| compound | symmetry | method | calculated E_g [eV] | experiment |
|---|---|---|---|---|
| NaAlTiO4 | Pmc21, No. 26 | HSE06 | 3.9 | - |
| KBiO2 | C2/c | r2SCAN | 2.1 | - |
| K8Sb2Se | Immm, No. 71 | HSE06 | 1.1 | - |
| RbH3P2O6 | P-1, No. 2 | HSE06 | 7.5 | - |
| RbLi2Sb | Pmmn, No. 59 | HSE06 | 1.4 | - |
| Mo2Te3Se | P3m1 | HSE06 | 1.0 | - |
| Ga4SnS7 | Pmn21 | GW (G₀W₀@HSE06) | 4.1 | Ga4SnS7 (Pc): band gap = 3.1 eV |
| CH4 | I-43m | evGW0 | 13.0 | - |
| BaSrMgAs2 | Cmc21 | HSE06 | 1.5 | - |
| Sr4Sb2O | I4/mmm | r²SCAN+rVV10 | 1.4 | - |
| LuGe | Cmcm, No. 63 | r2SCAN | 0.0 | - |
| zinc-blende GeSi | F-43m, No. 216 | HSE06 | 1.1 | Si0.5Ge0.5 (alloy, amorphous): optical gap = 1.45 eV (film, hydrogenated a-Si,Ge:H, about 50 at.% Ge, glow discharge, Tauc plot) |